According to r2SCAN meta-GGA, TiCrCN (P4mm) has a magnetization M of 0.6 μ_B/atom.

According to rVV10, TiVSn2S8 (P2/m) has an electronic DOS in a window of about ±0.4 eV centered on the Fermi energy of 0.401 states/eV per atom, a spin polarization near the Fermi level of 37.16 %, a polycrystalline shear modulus in the Voigt-Reuss-Hill approximation of 21.40 GPa, a Young's modulus (Voigt–Reuss–Hill average) of 54.78 GPa, a maximum local spin moment of 0.770 μ_B and a Voigt-Reuss-Hill Poisson ratio ν_VRH of 0.280.

At the HSE06 hybrid DFT level, the ZnTi2O(001) surface (Cmcm) (4.1 Å slab) shows a workfunction of 3.6 eV.

According to DD-RSH-CAM, Li substituting for V in zircon-type ScVO4 (I41/amd) (1 in 8) has a calculated width of the largest electronic gap close to EF of 5.035 eV, a calculated energy separation between the highest filled and lowest empty states of 5.035 eV, a net spin magnetic moment per cell of 4 μ_B and a maximum local spin moment of 0.845 μ_B. Experimentally, undoped ScVO4 (I41/amd) has an optical gap of 3.49 eV (77 K, lowest band of the luminescence excitation spectrum).

At the DFT (PBEsol) level, ReB2-type RuB2 (P63/mmc) shows an electronic DOS in a window of about ±0.2 eV centered on the Fermi energy of 0.369 states/eV per atom.

At the r2SCAN meta-GGA level, TiVGe (Pnma) shows an electronic DOS in a window of about ±0.4 eV centered on the Fermi energy of 0.613 states/eV per atom.

According to DFT (PBEsol), the Sn4CuAu2Co(11-20) surface (P3m1) (8.2 Å slab) has a workfunction of 4.5 eV.

According to vdW-DF-cx, the Bi2NbCaO8(010) surface (Cmmm) (10.7 Å slab) (remark: doubtful: it includes the strain energy of another functional's geometry) has a specific surface energy of 0.7 J/m².